Sc2SbPO6 (R3m); DFT (PBEsol); volume 14 Å³ per atom
CdBi2O6 (No. 162); DFT (r2SCAN); volume 14 Å³ per atom; vs experiment: CdBi2O6 (P321): volume = 13.93 Å³/atom (diffraction)
Cr6CSe2 (No. 12); PET-OMat-S (machine-learned potential); volume 13 Å³ per atom
Sr3TiAl2O9 (No. 164); CHGNet 0.3.0 (machine-learned potential); volume 12 Å³ per atom
Hf6CO2 (No. 162); HISS; volume 16 Å³ per atom
Rb2LiPF6 (No. 225); DFT (PBEsol); volume 14 Å³ per atom
Cd6Se4TeS (C222); DFT (r2SCAN); volume 29 Å³ per atom
CdZnSSe (No. 186); DFT (r2SCAN); volume 24 Å³ per atom
BaNiPdP4 (No. 119); HSEsol; volume 18 Å³ per atom
CuAl8 (No. 139); EAM (force field); volume 16 Å³ per atom
U2OsC2 (No. 139), biaxial ε_∥ = +2.4%, (001) plane; DFT (PBEsol); volume 15 Å³ per atom
In7Pb5 (Pmm2), +1.5% biaxial strain in the (001) plane; DFT (PBEsol); volume 28 Å³ per atom
KTlInTiCl6 (No. 146), biaxial ε_∥ = +1%, (11-20) plane; MACE-MPA-0 (machine-learned potential); volume 31 Å³ per atom
Ni2Co4Al3 (No. 164); r2SCAN+rVV10; volume 11 Å³ per atom
BaSn2O3 (No. 15), at p = 2 GPa; PET-OMAD-S (machine-learned potential); volume 20 Å³ per atom
Pb2SeTe (No. 123); DFT (LDA); volume 31 Å³ per atom
Sc5Ag4Cd (P4/mmm); DFT (r2SCAN); volume 20 Å³ per atom
Ta11W (No. 65); MACE-MPA-0 (machine-learned potential); volume 18 Å³ per atom
Ti5C2N3 (No. 71), biaxial ε_∥ = -1.5%, (001) plane; DFT (r2SCAN); volume 10 Å³ per atom
PbSnTe2 (No. 1); rev-vdW-DF2; volume 33 Å³ per atom
Hf2ReS3Se3 (No. 8); rVV10; volume 22 Å³ per atom
C5H5NO (P41212), at 6 GPa; HSE06+D3; volume 7 Å³ per atom; vs experiment: C5H5NO (P41212) at ambient pressure: volume = 8.40 Å³/atom (295 K, diffraction)
C14H12Ag2F6N4S4 (No. 2); HSE06+D3(BJ) (remark: doubtful: the cell isn't fully relaxed); volume 13 Å³ per atom
Zn4InAlO7 (No. 194); DFT (PBEsol); volume 11 Å³ per atom